First-principles data

Measurements on SnO2 (P42/mnm) find a band gap of 3.6 eV (bulk). Calculations on rutile tin dioxide with optB86b-vdW yield a theoretical band gap of 0.81 eV. In experiments on unstrained TiN (Fm-3m), the volume is 9.51 Å³/atom (diffraction). With PBEsol, we obtain for osbornite (titanium nitride) (under uniaxial strain of +1.2% in the [001] direction) a volume of 9.4 Å³ per atom. Measurements on SnS2 (P-3m1) at ambient pressure find a smallest direct gap of 2.88 eV (optical measurement). With HSE06, we obtain for 1T-tin disulfide (under 1.5 GPa) a theoretical smallest direct gap of 2.562 eV. With WC, we obtain for δ-Pd2Al3 (P-3m1) a density of states within about 0.2 eV of the Fermi level of 0.234 states/eV per atom. With r2SCAN, we obtain for D022 niobium trialuminide (remark: doubtful) a resistivity from phonons at 300 K (in the basal plane) of 22.47 μΩ cm, a resistivity from phonons at 300 K (along c) of 20.52 μΩ cm, an electron-phonon coupling constant λ of 0.067 and an electrons' mean free path at 300 K of 49.36 nm. With PET-OMAD-S (machine-learned potential), we obtain for antifluorite beryllium carbide (remark: without LO-TO splitting) a highest zone-center phonon frequency of 688 cm⁻¹. Calculations on Sc2InN3 (P-3m1) with PBE yield a mean electronic relative permittivity of 9.359, a long-wavelength refractive index (mean over directions) of 3.059 and a birefringence (extraordinary less ordinary index) of -0.060. Calculations on tetragonal WGeC2 (P-4m2) with r2SCAN yield a volume of 12.8 Å³ per atom. Experiment gives CaSi2 (3-layer polytype, R-3m) at ambient pressure a resistivity of 33.2 μΩ cm (polycrystal, 273 K). With r2SCAN, we obtain for 3R-CaSi2 (R-3m) (at 1 GPa) (remark: doubtful) a resistivity at 300 K of 41.6 μΩ cm. Calculations on rocksalt barium sulfide (Fm-3m) ((111) plane strained biaxially by +1.5%, remaining dimensions unchanged) with PET-OMat-S (machine-learned potential) yield an energy relative to the unstrained cell of 4.413 meV/atom and a mean in-plane stress, positive in tension of 1.356 GPa. As measured, AgPt3 (Pm-3m) has a = 3.9 Å (AuCu3 I type (L1_2)). Calculations on L12 AgPt3 (Pm-3m) with PBEsol yield a density of 18.82 g/cm³, a mean distance to the nearest neighbour of 2.786 Å, a lattice constant a of 3.940 Å and a mean distance from the Pt site to its 12 nearest neighbours of 2.786 Å. Measurements on CaMg2N2 (P-3m1) find a = 3.54, c = 6.091 Å. With r2SCAN, we obtain for CaMg2N2 (P-3m1) a lattice constant a of 3.530 Å, a lattice constant c of 6.058 Å, a density of 2.964 g/cm³ and a mean distance to the nearest neighbour of 2.212 Å.